Calculated properties

compound & space group & system & functional & remark & result & experimental value \\
\hline
RhCu$_3$ & P$\bar{6}$m2, no. 187 & - & r2SCAN & - & mean atomic volume 12 Å^3/atom & - \\
In2Ga2PAs3 & Pmm2 & - & r²SCAN+SOC & - & mean atomic volume 25 Å^3/atom & - \\
w-BN & - & -2.4% uniaxial strain along [11-20] & GFN1-xTB (tight binding) & - & mean atomic volume 6 Å^3/atom & unstrained BN (F-43m): volume 5.91 Å³/atom (diffraction) \\
In3AlP3Sb & Pmm2 & +2% biaxial strain in the (100) plane & PBEsol & - & E(ε) − E(0) 7.887 meV atom⁻¹; mean in-plane stress σ$_∥$ (positive = tensile) 2.381 GPa & - \\
ZrZnCoAl & F$\bar{4}$3m, no. 216 & - & HISS & - & calculated minimum direct band gap 1.316 eV; direction-averaged hole mass m$_h$ (harmonic mean) 0.693 m_e & - \\
GaAl$_5$Sb$_6$ & P3m1, no. 156 & - & r2SCAN & - & lowest optical phonon frequency at Γ (imaginary shown as negative) 33.20 cm⁻¹; mean phonon thermal conductivity κ$_{ph}$ at a temperature of 300 K 41.60 W/(m K); lattice thermal conductivity κ$_⊥$ (normal to c) at 300 K 46.43 W/(m K); mean phonon thermal conductivity κ$_{ph}$ at 300 K, excluding phonon-isotope scattering 42.80 W/(m K) & - \\
In$_3$Ga$_2$P$_2$Sb$_3$ & R3m, no. 160 & - & MACE-MPA-0+D3(BJ) (machine-learned potential) & - & E$_{form}$ 0.0 eV/atom & - \\
ReSn2S2Se4 & P3m1 & - & MS-B86bl & - & density of electronic states g(E) within roughly 0.2 eV on either side of the Fermi level 0.353 states/eV per atom & - \\
NaGaS2 & I-42d & on the lattice of AgGaS2 & r²SCAN0+SOC & - & calculated bandgap 5.3 eV & - \\
Na$_2$MoBr$_6$ & R$\bar{3}$, no. 148 & -4.5% uniaxial strain along [11-20], other dimensions held & rVV10 & without LO-TO splitting & ω$_{max}$(Γ) 227 cm⁻¹ & - \\
Al$_4$S$_4$TeSe & Imm2, no. 44 & - & PBEsol & - & average high-frequency dielectric constant 5.413; direction-averaged n(0) 2.326 & - \\
Ga$_4$N$_3$P & Pm, no. 6 & on the lattice of Al4N3P & r2SCAN & - & average distance from each atom to its closest neighbor 1.956 Å; d$_{avg}$ (Ga site to first-shell neighbours) 1.956 Å & - \\